Calculated properties

| formula | symmetry | system | functional | remark | result | lab value |
|---|---|---|---|---|---|---|
| YSi2TaO8 | I-4m2 | neutral Si-site vacancy (V_Si) (site 1 of 2), 36-atom cell | HSE06@PBE | - | theoretical widest gap near the Fermi level 4.016 eV; theoretical gap between filled and empty levels 4.016 eV | - |
| Al4SiO8 | C2/m | neutral O vacancy (next to 3 Al), 26-atom cell, from the pure elements | SevenNet-l3i5 (machine-learned potential) | - | formation energy 6.6 eV | - |
| ordered Zr0.5Ti0.5Si(100) surface | Pmn21 | 5.6 Å film | PBE | - | work function 3.6 eV | - |
| GaAlO3 | Cm | - | PBEsol | - | volume 10 Å³ per atom | - |
| ordered InP0.75Sb0.25 | P-43m | neutral H at an interstitial site (H_i), 32-atom cell | mBJ | - | theoretical widest gap near the Fermi level 0.724 eV; theoretical gap between filled and empty levels 0.000 eV | - |
| CdZn5O6 | P3m1 | neutral Li interstitial, 36-atom cell, from the pure elements | MACE-MPA-0 (machine-learned potential) | - | formation energy -0.4 eV | - |
| W2MoS3Se3 | Cm | isolated sheet, 2 layers | HSE06@PBE | doubtful | electron affinity 3.7 eV | - |
| Al4GeO8 | C2/m | - | PBE+D3 | doubtful: it includes the strain energy of another functional's geometry | formation energy -2.7 eV per atom | - |
| AgGaTe2 | I-42d | - | SCAN | doubtful: it includes the strain energy of another functional's geometry | formation energy -0.3 eV per atom | formation enthalpy -140.2 kJ/mol |
| InGaAlAs3(11-20) surface | P3m1 | 4.1 Å film | HSE06@PBE | - | theoretical band gap 2.3 eV | - |
| Mg2SnPBr3 | P4/mmm | - | r2SCAN | - | density of states within about 0.4 eV of the Fermi level 0.096 states/eV per atom | - |
| TiReFeCo(110) surface | P4mm | 4.2 Å film | LDA | - | mean distance to the nearest neighbour 2.380 Å; distance between the film's outermost nuclei 2.431 Å; shortest distance between two atoms 2.369 Å | - |
| Sn2S2TeSe | - | isolated sheet | SevenNet-l3i5 (machine-learned potential) | doubtful: the cell and its end members may not have kept one structure | energy of mixing from SnSSe and SnSTe as such sheets 1.883 meV/atom | - |
| Ti2CSi(100) surface | Imm2 | 5.9 Å film | PET-OMAD-S (machine-learned potential) | - | surface energy 2.3 J/m² | - |
| Ba2H3NO6 | P-62m | - | r2SCAN | - | lattice constant a 6.933 Å; lattice constant c 3.801 Å | a = 6.907, c = 3.803 Å (single crystal, single-crystal X-ray diffraction) |
| NiAs-type NiBi | - | - | PBEsol | - | lattice constant a 4.109 Å; lattice constant c 5.163 Å | a = 4.07, c = 5.33 Å (anti-NiAs type, 298 K) |
| ZrSnTe4 | P2/m | neutral Sn self-interstitial (Sn_i), 24-atom cell, from the pure elements | PET-OMAD-S (machine-learned potential) | doubtful: it includes the strain energy of another functional's geometry | formation energy -0.3 eV | - |
| In3Ga2P3As2 | R3m | Si-for-P substitution (Si_P) (site 2 of 3), 16.7% Si | PBE | - | lattice constant a 4.145 Å; lattice constant c 51.47 Å; mean distance from the doped site to its 4 nearest neighbours 2.642 Å; change in volume per atom 0.627 % | - |
| TiCo6Si5Ge | P-6m2 | - | PET-OMat-S (machine-learned potential) | - | shear modulus (Hill average) 125.9 GPa; Young's modulus (Hill average) 311.8 GPa; highest zone-centre vibration of the computed cell 483.4 cm⁻¹; energy of mixing from TiCo6Ge6 and TiCo6Si6 in the P6/mmm structure 7.897 meV/atom; Poisson's ratio (Hill average) 0.238; longitudinal speed of sound in a polycrystal 7.469 km/s | - |
| HfZr3N4 | Cmmm | P substituting for N (next to 2 Hf and 4 Zr), 25% P | SCAN | - | density of states within about 0.4 eV of the Fermi level 0.302 states/eV per atom | - |
| rutile RuO2(001) surface | - | 7.7 Å film | PBEsol | - | mean distance to the nearest neighbour 1.881 Å; distance between the film's outermost nuclei 6.016 Å; shortest distance between two atoms 1.827 Å | - |
| BaSrNb2O6 | P4/mmm | neutral Nb vacancy, 30-atom cell | PBEsol | - | density of states within about 0.4 eV of the Fermi level 0.146 states/eV per atom | - |
| ordered Sn0.25Si0.25Ge0.5 | Cm | - | PBE | - | formation energy 0.1 eV per atom | - |
| ordered Ga0.5Al0.5N(11-20) surface | R3m | 4.7 Å film | LDA | - | electron affinity 4.2 eV | - |